- diamond (C): PBE+D3 computed widest band gap in the vicinity of the Fermi level 4.126 eV, computed energy gap between occupied and unoccupied states 4.126 eV [measured: band gap = 5.47 eV (diamond)]
- tetragonal MoSrO4: LAK computed widest band gap in the vicinity of the Fermi level 4.238 eV, computed energy gap between occupied and unoccupied states 4.238 eV
- cuprite-type Ag2O (Pn-3m, #224), neutral oxygen-site vacancy (V(O)), 48-atom supercell: DFT-PBEsol computed widest band gap in the vicinity of the Fermi level 0.440 eV, computed energy gap between occupied and unoccupied states 0.440 eV [measured: Ag2O (Pn-3m): optical gap = 1.34 eV (roughly, from a Tauc plot that assumes an indirect gap, at an unstated temperature, by diffuse reflectance, on a powder)]
- AlLuO3 (R3c, #161), neutral lutetium-site vacancy (V(Lu)), 40-atom supercell: DFT-PBEsol (remark: doubtful) computed widest band gap in the vicinity of the Fermi level 5.315 eV
- MoW3Se8 (Pmm2, #25), sulfur substituting for selenium (S(Se)) (site 3 of 4), 1 out of 16: HSE06@PBE computed widest band gap in the vicinity of the Fermi level 1.271 eV, computed energy gap between occupied and unoccupied states 1.271 eV
- AlIn2P2As (P3m1, #156), silicon substituting for phosphorus (Si(P)) (next to 3 Al and 1 In), 1 out of 8: RPBE+D3 computed widest band gap in the vicinity of the Fermi level 0.622 eV, computed energy gap between occupied and unoccupied states 0.000 eV
- SiC (C2/m), P substituting for Si (3-fold site), 1 in 36: GFN1-xTB (tight binding) computed widest band gap in the vicinity of the Fermi level 0.728 eV, computed energy gap between occupied and unoccupied states 0.000 eV [measured: undoped SiC (4H): band gap = 3.2 eV (approximate value)]
- Ge3Si3N8 (Cc, #9): DFT-r2SCAN computed widest band gap in the vicinity of the Fermi level 3.587 eV, computed energy gap between occupied and unoccupied states 3.587 eV
- AlGaAs2 (Cm, #8): WC computed widest band gap in the vicinity of the Fermi level 0.827 eV, computed energy gap between occupied and unoccupied states 0.827 eV
- KSn2Cl5 (Fmmm): PBEsol0 computed widest band gap in the vicinity of the Fermi level 4.639 eV, computed energy gap between occupied and unoccupied states 4.639 eV
- Cu2HgSnS4 (I-42m): B3LYP computed widest band gap in the vicinity of the Fermi level 0.835 eV, computed energy gap between occupied and unoccupied states 0.835 eV [measured: band gap = 0.83 eV (powder, UV/Vis/NIR diffuse reflectance)]
- Ge2SSe, sheet: HSEsol computed widest band gap in the vicinity of the Fermi level 1.538 eV, computed energy gap between occupied and unoccupied states 1.538 eV
- Zn7MgO8 (Amm2, #38), neutral oxygen-site vacancy (V(O)) (site 1 of 5), 32-atom supercell: HSEsol computed widest band gap in the vicinity of the Fermi level 2.776 eV, computed energy gap between occupied and unoccupied states 2.776 eV
- WO3 (Pm-3m, #221): DFT-PBEsol computed widest band gap in the vicinity of the Fermi level 0.529 eV, computed energy gap between occupied and unoccupied states 0.529 eV [measured: WO3 (phase not stated): band gap = 2.7 eV (indirect, approximate)]
- macedonite (TiPbO3), antimony substituting for titanium (Sb(Ti)), biaxial ε_∥ = +2% on (001), doping level 1/8: HSEsol computed widest band gap in the vicinity of the Fermi level 2.435 eV, largest atomic spin magnetic moment 0.362 Bohr magnetons
- sellaite (MgF2), oxygen substituting for fluorine (O(F)), 1 out of 16: PBE0@PBE (remark: doubtful) computed widest band gap in the vicinity of the Fermi level 5.104 eV [measured: undoped MgF2 (P42/mnm): band gap = 12.2 eV]
- beta-Ge3N4 (P6_3/m, #176), neutral germanium interstitial (Ge(i)), 42-atom supercell: PBEsol0 (remark: doubtful: the moment doesn't fit the electron count, so bands are partly filled on this k-mesh) computed widest band gap in the vicinity of the Fermi level 2.193 eV, computed energy gap between occupied and unoccupied states 0.000 eV, net spin magnetization integrated over the cell 1.5 Bohr magnetons, largest atomic spin magnetic moment 0.476 Bohr magnetons
- Al2B4PN5 (C222, #21), neutral oxygen interstitial (O(i)), 24-atom supercell: PBE+D3 computed widest band gap in the vicinity of the Fermi level 2.208 eV, computed energy gap between occupied and unoccupied states 2.208 eV
- BiSbSe2Te, iodine substituting for tellurium (I(Te)) in a sheet, 1 out of 7: r2SCAN+D3(BJ)-ATM computed widest band gap in the vicinity of the Fermi level 1.060 eV, computed energy gap between occupied and unoccupied states 0.000 eV
- SiGe (Cm), Sb substituting for Ge (next to 3 Ge and 1 Si), 1 in 18: mBJ computed widest band gap in the vicinity of the Fermi level 1.060 eV, computed energy gap between occupied and unoccupied states 0.000 eV [measured: Si0.5Ge0.5 (alloy, amorphous): optical gap = 1.45 eV (film, hydrogenated a-Si,Ge:H, about 50 at.% Ge, glow discharge, Tauc plot)]
- Ge2Si3 (C2/m), Sb substituting for Ge (next to 3 Ge and 1 Si), 1 in 12: GFN1-xTB (tight binding) computed widest band gap in the vicinity of the Fermi level 0.349 eV, computed energy gap between occupied and unoccupied states 0.000 eV
- AlCl3, cadmium substituting for aluminum (Cd(Al)) in a sheet, 1 out of 8: DFT (LDA) computed widest band gap in the vicinity of the Fermi level 4.646 eV, computed energy gap between occupied and unoccupied states 0.000 eV
- Pb2SeTe (P4mm): DFT-PBEsol computed widest band gap in the vicinity of the Fermi level 0.337 eV, computed energy gap between occupied and unoccupied states 0.337 eV [measured: PbSe0.5Te0.5 (alloy, Fm-3m): band gap = 0.3 eV (300 K, optical gap)]
- CdAl2S4 (I41/amd): vdW-DF2 computed widest band gap in the vicinity of the Fermi level 2.751 eV, computed energy gap between occupied and unoccupied states 2.751 eV [measured: CdAl2S4 (tetragonal, I-4): band gap = 4.2 eV (approximate)]